Q: What does OFR2 give for CrO (P42/mmc) (remark: not the ground state)?
A: The average volume per atom is 11.4 Å3/atom.

Task: estimate the r2SCAN+D3(BJ) result for LaLuO6Y2 (P3m1).
Answer: average volume per atom 13.9 Å3/atom

Q: What does DFT-LDA give for BaHf2O6Pb (Cm)?
A: The average volume per atom is 15.2 Å3/atom.

Task: estimate the PET-OMAD-S (machine-learned potential) result for Cu2LiSi (Fm-3m) (5 GPa).
Answer: average volume per atom 11.0 Å3/atom
Experimentally, Cu2LiSi (Fm-3m) at ambient pressure has a volume of 12.04 Å³/atom (diffraction).

Q: What does SevenNet-0 (machine-learned potential) give for Sc2RuNi (P4/mmm)?
A: The average volume per atom is 16.4 Å3/atom.

Task: estimate the DFT (PBEsol) result for O4Sr3V (P2/c).
Answer: average volume per atom 14.5 Å3/atom

Q: What does PET-OMAD-S (machine-learned potential) give for HfSnO4 (Cmmm)?
A: The average volume per atom is 12.3 Å3/atom.

Q: What does DFT-LDA give for tetragonal C2Sr (I4/mmm) (+1% (100) biaxial strain)?
A: The average volume per atom is 18.0 Å3/atom.
In the lab, unstrained C2Sr (I4/mmm) shows a volume of 19.09 Å³/atom (diffraction).

Task: estimate the DFT-LDA result for AlGa4InSb6 (P3m1).
Answer: average volume per atom 28.9 Å3/atom

Task: estimate the LAK result for AlBN2 (Pmn21) (4 GPa).
Answer: average volume per atom 8.0 Å3/atom

Task: estimate the WC result for GaLiNbRh (F-43m).
Answer: average volume per atom 14.1 Å3/atom

Q: What does rigid-ion Morse (force field) give for O4Sc2Sr (Ama2)?
A: The average volume per atom is 18.3 Å3/atom.

Q: What does r2SCAN+rVV10 give for MnPd8 (I4/mmm)?
A: The average volume per atom is 14.7 Å3/atom.

Task: estimate the HSE06+D3(BJ) result for HfSSe (P3m1).
Answer: average volume per atom 22.2 Å3/atom

Q: What does DFT (PBEsol) give for BeSeTe3Zn3 (Pmm2)?
A: The average volume per atom is 24.9 Å3/atom.

Task: estimate the HSE06+D3(BJ) result for Bi2Te3-type In2Te3 (R-3m) (+3% [11-20] uniaxial strain).
Answer: average volume per atom 29.2 Å3/atom
Experiment gives unstrained In2Te3 (F-43m) a volume of 35.18 Å³/atom (diffraction).

Task: estimate the HSE06 hybrid DFT result for LaSe2 (Immm).
Answer: average volume per atom 29.6 Å3/atom

Q: What does HSE06 hybrid DFT give for O4ScSr2 (I4/mmm)?
A: The average volume per atom is 15.0 Å3/atom.

Task: estimate the r2SCAN meta-GGA result for Ba3Sn8Sr (Pmn21).
Answer: average volume per atom 36.2 Å3/atom

Task: estimate the DFT (PBEsol) result for AlSb (F-43m) (-1% biaxial strain in the (111) plane).
Answer: average volume per atom 28.7 Å3/atom
In the lab, unstrained AlSb (F-43m) shows a volume of 28.86 Å³/atom (diffraction).

Task: estimate the DFT (PBEsol) result for CdHg3S3Te (Pmn21).
Answer: average volume per atom 27.3 Å3/atom

Task: estimate the DFT (PBEsol) result for AlAs3Ga3P (Pmm2) (-1.5% [010] uniaxial strain).
Answer: average volume per atom 21.9 Å3/atom

Q: What does SevenNet-0 (machine-learned potential) give for BaO8Sb2Zr (P-3m1)?
A: The average volume per atom is 18.8 Å3/atom.

Task: estimate the PET-MAD-S 1.6 (machine-learned potential) result for InPd3 (Pmmn).
Answer: average volume per atom 16.0 Å3/atom